Calculated properties

tetragonal CdSrO2 (P4/mmm, #123)
functional: r2SCAN+rVV10
V/N: 15.6 Å^3/atom

Sr<sub>2</sub>ZrRuO<sub>6</sub> (I4/m), -1% biaxial strain in the (001) plane
functional: MACE-MPA-0 (machine-learned potential)
V/N: 13.3 Å^3/atom

InBiGaAlSb4 (Aem2), -2% biaxial strain in the (100) plane
functional: PET-OMat-S (machine-learned potential)
V/N: 34.8 Å^3/atom

MnSnO3 (R3c)
functional: PBE
V/N: 12.3 Å^3/atom
measured: MnSnO3 (R-3): volume = 12.02 Å³/atom (diffraction)

Heusler CuNi<sub>2</sub>Sn
functional: PET-OMat-S (machine-learned potential)
V/N: 13.3 Å^3/atom
measured: volume = 13.05 Å³/atom (diffraction)

alpha-Ti<sub>3</sub>AlC<sub>2</sub>, -1% biaxial strain in the (0001) plane
functional: PET-OMAD-S (machine-learned potential)
V/N: 12.2 Å^3/atom

ordered AlP<sub>0.25</sub>Sb<sub>0.25</sub>As<sub>0.5</sub> (I-4), +0.8% biaxial strain in the (110) plane
functional: MACE-MPA-0 (machine-learned potential)
V/N: 24.2 Å^3/atom

ordered W<sub>0.5</sub>Mo<sub>0.5</sub>Se<sub>2</sub> (P-6m2), -1.2% biaxial strain in the (0001) plane
functional: rev-vdW-DF2
V/N: 20.6 Å^3/atom

cementite-type Ni<sub>3</sub>C, +1.2% uniaxial strain along [001]
functional: PBEsol
V/N: 9.0 Å^3/atom

FeTi<sub>2</sub>S<sub>4</sub> (C2/m)
functional: SevenNet-0 (machine-learned potential)
V/N: 15.7 Å^3/atom

Co5Cu3 (Fmm2), -0.5% biaxial strain in the (010) plane
functional: MEAM (force field)
V/N: 11.5 Å^3/atom

Zn<sub>2</sub>Cd<sub>3</sub>Sn<sub>3</sub>O<sub>8</sub> (P4mm)
functional: PBE+D3(BJ)
V/N: 16.1 Å^3/atom

LaRhIn (P-62m)
functional: r2SCAN
V/N: 23.2 Å^3/atom

HgZn3S2Se2 (Amm2), +1% biaxial strain in the (010) plane
functional: MACE-MPA-0+D3(BJ) (machine-learned potential)
V/N: 22.9 Å^3/atom

RhNi<sub>2</sub>Au<sub>2</sub>B<sub>2</sub> (Pbam)
functional: PBE
V/N: 12.4 Å^3/atom

Li<sub>9</sub>Ge<sub>4</sub> (P6<sub>3</sub>/mmc), -2.4% uniaxial strain along [0001]
functional: PET-MAD-S 1.6 (machine-learned potential)
V/N: 15.2 Å^3/atom
measured: unstrained Li9Ge4 (Cmcm): volume = 16.61 Å³/atom (diffraction)